With GFN1-xTB (tight binding), we obtain for GeSi4Sn (Imm2) (P = 1 GPa) a volume of 24 Å³ per atom.

Calculations on Ag2GeSTe2 (Cmc21) with vdW-DF2 yield an energy of formation of -0.1 eV per atom.

With DFT (r2SCAN), we obtain for CuNi2Ru (P-6m2) (-2.25% strain applied along the [1-100] axis) a volume of 12 Å³ per atom.

With DFT (PBEsol), we obtain for O5Ta2 (Cmmm) (P = 4.5 GPa) a lattice constant a of 3.819 Å, a lattice constant b of 12.93 Å, a lattice constant c of 3.845 Å, a density of 7.729 g/cm³, a mean distance to the nearest neighbour of 1.924 Å and a shortest distance from O to its first shell of neighbours of 1.892 Å. Measurements on O5Ta2 (phase not stated) at ambient pressure find a density of 8.2 g/cm³ (given as specific gravity).

Calculations on Pd3Zn (I4/mmm) with hybrid DFT (HSE06) yield a density of states within about 0.2 eV of the Fermi level of 0.360 states/eV per atom and a mean Fermi velocity of 3.683 10⁵ m/s.

Calculations on Ti4Si3Pt (Cmmm) with DFT (r2SCAN) yield an energy of formation of -0.7 eV per atom.

With OFR2, we obtain for chalcopyrite As2BeGe a volume of 20 Å³ per atom.

With DFT (r2SCAN), we obtain for AgBa2 (Amm2) a density of 4.471 g/cm³, a mean distance to the nearest neighbour of 3.453 Å, a lattice constant a of 5.163 Å, a lattice constant b of 4.394 Å, a lattice constant c of 12.53 Å and a mean distance from the Ag site to its 7 nearest neighbours of 3.465 Å.

Calculations on MoPbSn (Ima2) with r2SCAN+SOC yield an energy of formation of 0.2 eV per atom.

Calculations on V3PtB4 (Pmmm) with DFT (r2SCAN) yield a lattice constant a of 2.971 Å, a lattice constant b of 3.106 Å, a lattice constant c of 8.140 Å, a density of 8.646 g/cm³ and a mean distance to the nearest neighbour of 1.991 Å.

Calculations on RbAgH3 (I4/mmm) with DFT (PBEsol) yield a mean electron mass of 0.37 electron masses.

Calculations on Al2AsB3P4 (R3m) with PET-MAD-S 1.6 (machine-learned potential) (remark: without LO-TO splitting) yield a top optical phonon of 747 cm⁻¹.

Calculations on Ti3RhMn2 (P4/mmm) with DFT (PBEsol) yield a net moment of 0.1 μB per atom.

Calculations on Mn2As (P4/nmm) (+3% uniaxial strain along [100], other dimensions held) with DFT (PBEsol) yield a net moment of 1.6 μB per atom.

With TASK, we obtain for Al4AsP2Sb (R3m) a hole mass (harmonic mean over directions) of 0.298 m_e.

With vdW-DF2, we obtain for Au2HfPt (P4/mmm) (remark: doubtful: it relaxed to a cell whose proportions differ from the given one's by over 8%) an energy of formation of -0.3 eV per atom.

With DFT (r2SCAN), we obtain for Sc2MnCo2Sn (P-3m1) (remark: without LO-TO splitting) a top optical phonon of 267 cm⁻¹.

Calculations on GaInZn2 (P4/mmm) with DFT (PBEsol) yield an energy of formation of 0.1 eV per atom.

Calculations on CoKSe2 (R3m) with DFT (r2SCAN) yield a mean electron mass of 0.45 electron masses.

With B3LYP, we obtain for β-O2Pb (P42/mnm) (+0.5% (110) biaxial strain) a volume of 15 Å³ per atom. In experiments on unstrained O2Pb (P42/mnm), the volume is 13.88 Å³/atom (diffraction).

Calculations on In2N4ScY (Cm) with DFT (r2SCAN) yield a volume of 13 Å³ per atom.

With DFT (r2SCAN), we obtain for C2SiTi (P3m1) (P = 3 GPa) a change in volume of -1.578 %.

Calculations on Al2Ga2PSb3 (P3m1) with DFT (PBEsol) yield a bulk modulus of 58 GPa.

With SCAN+rVV10, we obtain for Ca2F8Si (C2/m) (constrained to the Sr2SiF8 lattice) a calculated smallest direct gap of 7.370 eV.

Calculations on BaCoNiP2 (I-4m2) with SevenNet-0 (machine-learned potential) yield a lowest optical phonon at the zone centre (negative if imaginary) of 78.82 cm⁻¹.

With DFT (PBEsol), we obtain for CdPd7 (Fm-3m) (+2.4% strain applied along the [110] axis) a density of states within about 0.2 eV of the Fermi level of 1.434 states/eV per atom, an energy relative to the unstrained cell of 3.373 meV/atom and a uniaxial stress, positive in tension of 2.761 GPa.

Calculations on Ge2LaZn2 (P-3m1) with DFT (PBEsol) yield a density of states within about 0.2 eV of the Fermi level of 0.475 states/eV per atom, a Drude plasma energy (mean over directions) of 4.894 eV, a Drude plasma energy (in the basal plane) of 4.768 eV, a Drude plasma energy (along c) of 5.137 eV, a resistivity times mean free path, ρλ (mean over directions) of 13.84 10⁻¹⁶ Ω m² and a resistivity times mean free path, ρλ (in the basal plane) of 14.49 10⁻¹⁶ Ω m².

With PET-OMat-S (machine-learned potential), we obtain for wurtzite ZnS (P63mc) (+0.75% uniaxial strain along [1-100]) a volume of 20 Å³ per atom. In the lab, unstrained ZnS (P63mc) shows a volume of 19.81 Å³/atom (diffraction).

With DFT (r2SCAN), we obtain for Sc3InN4 (P4/mmm) a volume of 12 Å³ per atom.

Calculations on GaGeMn (P4/nmm) (-3.6% (100) biaxial strain) with r2SCAN+SOC yield a net moment of 0.9 μB per atom. In the lab, unstrained GaGeMn (Cu2Sb type, P4/nmm) shows a saturation moment per atom of 0.553 μB.

Calculations on RaPdF6 (R-3m) with PET-MAD-S 1.6 (machine-learned potential) yield an energy of formation of -2.7 eV per atom.

Calculations on BaCaCs2Se4Zn (Cm) with PET-OMAD-S (machine-learned potential) yield a transverse speed of sound in a polycrystal of 1.387 km/s and an elastic Debye temperature of 140.6 K.